Calculated properties

formula & space group & method & remark & E$_{form}$ [eV per atom] & experiment \\
\hline
ordered CdSe$_{0.2}$Te$_{0.8}$ & I4/mmm & MACE-MPA-0 (machine-learned potential) & - & -0.3 & - \\
PbSn$_3$O$_8$ & Cmmm & LAK & doubtful: it includes the strain energy of another functional's geometry & -1.7 & - \\
In$_7$GaWSe$_7$ & P3m1 & PET-MAD-S 1.6 (machine-learned potential) & doubtful: it includes the strain energy of another functional's geometry & -0.3 & - \\
Sb2Fe4O9 & Cc & PBE+U & - & -1.7 & - \\
ordered Sn$_{0.5}$Ge$_{0.5}$O & R$\bar{3}$m & r2SCAN meta-GGA & - & -0.6 & - \\
MgSn$_3$O$_4$ & P4mm & rVV10 & - & -1.7 & - \\
ZrTiVN$_3$ & P3m1 & PET-OMat-S (machine-learned potential) & - & -1.5 & - \\
Hf2ZrGeO8 & C2/m & SevenNet-0 (machine-learned potential) & doubtful: it relaxed to a cell whose proportions differ from the given one's by over 8% & -2.8 & - \\
IrCu$_2$Al & R3m & r2SCAN meta-GGA & - & -0.3 & - \\
ordered Sn$_{0.0625}$Ge$_{0.0625}$Si$_{0.875}$ & P$\bar{4}$2m & PET-OMAD-S (machine-learned potential) & - & 0.0 & - \\
In$_3$GaAl$_2$Sb$_6$ & P$\bar{4}$m2 & PW91 & doubtful: it includes the strain energy of another functional's geometry & -0.1 & - \\
NaTl-type LiCd & - & r2SCAN meta-GGA & - & -0.3 & - \\
ordered PtS$_{1.5}$Se$_{0.5}$ & P3m1 & optB88-vdW & doubtful: it includes the strain energy of another functional's geometry & -0.4 & - \\
Ga$_2$Ru & P4/mmm & rSCAN & doubtful: it includes the strain energy of another functional's geometry & -0.3 & Ga2Ru (Fddd): formation enthalpy = -123 kJ/mol, or -0.4249 eV/atom (powder, high-temperature direct synthesis calorimetry) \\
Ga$_3$PAs$_2$ & Imm2 & DFT (PBE) & - & -0.4 & - \\
ordered Na$_{0.5}$Li$_{0.5}$VO$_2$ & P$\bar{3}$m1 & DFT-LDA & doubtful: it includes the strain energy of another functional's geometry & -2.6 & - \\
MgCd$_2$SeTe$_2$ & Cm & DFT (PBEsol) & - & -0.6 & - \\
Y2GeSiO7 & Cm & DFT-LDA & doubtful: it includes the strain energy of another functional's geometry & -3.3 & - \\
ordered BaZr$_{0.5}$Ti$_{0.5}$O$_3$ & P4/mmm & revPBE & doubtful: it includes the strain energy of another functional's geometry & -3.0 & - \\
Ti2MnCN2 & P3m1 & DFT (PBEsol) & - & -1.2 & - \\
Bi2Te3-type In$_2$Te$_3$ & - & PBE+D3(BJ) & - & -0.2 & In2Te3 (F-43m): formation enthalpy = -47.4 kcal/mol, or -0.411 eV/atom (298 K, combustion calorimetry) \\
PbZnSnS4 & R3m & MACE-MPA-0 (machine-learned potential) & doubtful: it includes the strain energy of another functional's geometry & -0.4 & - \\
Pb$_2$Ge$_5$C & P3m1 & DFT (PBEsol) & - & 0.7 & - \\
Bi3SbS6 & R3m & r2SCAN meta-GGA & doubtful: it includes the strain energy of another functional's geometry & -0.4 & - \\